compound  space group  case  method  theoretical E_g^dir [eV]  experiment
LiI  -  (110) film, about 11 Å thick, with Br for the outermost I  HSE06@PBE  4.108  -
Li2GaAlO4  #12  -  HSE06@PBE  6.814  -
Al2NP (11-20)  #160  3.4-Å-thick slab  DFT (PBE)  2.845  -
ordered Sn0.5Ge0.5O2 (001)  #14  4.9-Å-thick slab  RPBE  1.206  -
ordered In0.6Al0.4As  #160  -  HSE03  0.852  -
ordered Cd0.5Zn0.5Te (110)  #122  4.4-Å-thick slab  DFT (PBEsol)  2.176  -
Al2CTe  R3m  (11-20) surface, 9.1 Å film  DFT (PBE)  0.613  -
CdIn2Se4 (101)  #121  10.4-Å-thick slab  HSE06@PBE  1.814  bulk CdIn2Se4 (α, P-42m): smallest direct gap 1.73 eV (absorption edge)
2H beta-GaSe  -  two-dimensional (2D) nanosheet, 3L  r2SCAN+D3(BJ)  1.880  bulk GaSe (P63/mmc): smallest direct gap 1.97 eV (powder, diffuse reflectance)
wolframite InTaO4  P2/c  (001) surface, 10.4 Å film  DFT (r2SCAN)  3.334  -
ordered CsCl0.5Br0.5  #166  -  HSE06@PBE  5.555  -
ordered Cd0.5Zn0.5S (11-20)  #156  5.9-Å-thick slab  PBE0@PBE  4.095  -
ordered Cd0.5Zn0.5O (11-20)  #156  6.7-Å-thick slab  DFT (r2SCAN)  1.214  -
BN (110)  #216  9.0-Å-thick slab  GLLB-SC  5.130  BN (hexagonal (h-BN), P63/mmc): smallest direct gap 6.4 eV (film, 300 K, photocurrent spectroscopy)
LaY4N5 (11-20)  #166  7.0-Å-thick slab  DFT (PBE)  0.962  -
CsKPtCl3Br3 (11-20)  #160  15.0-Å-thick slab  HSEsol  2.762  -
zinc-blende AlP  F-43m  -  DFT (LDA)  3.224  smallest direct gap 3.6 eV (cubic, 4.2 K, at Γ point)
Cs2O (11-20)  #166  8.5-Å-thick slab  DFT (r2SCAN)  0.911  bulk Cs2O (R-3m): smallest direct gap 2.2 eV (powder, 4.2 K, optical absorption)
wurtzite InN (11-20)  #186  5.3-Å-thick slab  hybrid DFT (HSE06)  1.298  bulk InN (P63mc): band gap 0.7 eV (300 K, direct)
SbBr3  #148  two-dimensional (2D) nanosheet, 4L  PBE0@PBE  4.134  -
TlSbTe2  #166  -  hybrid DFT (HSE06)  0.397  -
B2 CsI (110)  -  9.9-Å-thick slab  HSE06@PBE  4.151  bulk CsI (Pm-3m): band gap 6.2 eV
c-Si (111)  -  H-passivated thin film, t = 9.5 Å  HSE06@PBE  2.445  bulk Si (Fd-3m): smallest direct gap 3.4 eV (300 K)
LaTeF (100)  #129  10.6-Å-thick slab  hybrid DFT (HSE06)  2.034  -
In2SeS  P63mc  sheet, 3 layers  LAK  1.681  -
BiSbSeTe2  C2/m  -  HSE06@PBE  0.459  -
tetragonal BaO2 (001)  -  6.9-Å-thick slab  HSE06@PBE  4.246  -
In3P2Sb  P3m1  (11-20) surface, 8.7 Å film  DFT (LDA)  0.826  -
gamma-Y2Si2O7 (010)  -  10.8-Å-thick slab  HSE06@PBE  5.840  -
θ-Al2O3 (100)  #12  11.5-Å-thick slab  PBE+D3(BJ)  4.649  bulk Al2O3 (α, R-3c): band gap 8.7 eV (single crystal)
NaZnSb (100)  #129  11.0-Å-thick slab  RPBE  0.167  -
guanajuatite (Bi2Se3)  -  (100) surface, 5.8-Å-thick slab  DFT (r2SCAN)  1.540  bulk Bi2Se3 (tetradymite, R-3m): band gap 0.27 eV (298 K)